Simulation summary

Crystal; Symmetry; Case; Functional; Remark; Computed Eg^dir [eV]; measured
ordered In0.5GaAl0.5O3; R3, rhombohedral; -; HSE06@PBE; -; 4.441; -
TaNbO5; Pmc21; -; DFT (LDA); -; 1.793; -
Cu2SnS3; Cc; -2.4% biaxial strain in the (001) plane; r2SCAN+D3(BJ); doubtful: the gap is so narrow that the bands may be crossed or inverted; 0.032; -
HfTiO4; P-4m2; -; GW (G₀W₀@PBE); -; 3.995; -
α-cristobalite silica; -; -; HSE06@PBE; -; 7.441; SiO2 (P42/mnm): optical gap = 8.75 eV (single crystal, 290 K, optical absorption threshold)
hexagonal sodium phosphide; P63/mmc, hexagonal; -; DFT (LDA); -; 0.504; -
HgPbSSe; P3m1, trigonal; -; HSE06@PBE; -; 1.221; -
ordered In0.5Ga0.5N; P3m1, trigonal; at 2 GPa; GW (G₀W₀@PBE); -; 0.859; In0.5Ga0.5N (alloy, wurtzite, P63mc): band gap = 1.75 eV (film, 295 K, optical absorption)
strontium zirconate; Pnma, orthorhombic; -3% uniaxial strain along [010]; PBE0@PBE; -; 6.407; -
Cu2O; Pn-3m; at 9 GPa; DFT-PBEsol; -; 0.703; Cu2O (Pn-3m) at ambient pressure: band gap = 2.1 eV (direct)
Mg4CdZnO6; P2/m; at 8 GPa; HSE06@PBE; -; 4.523; -
SnGeO2; P4/nmm; -; DFT (LDA); -; 1.868; -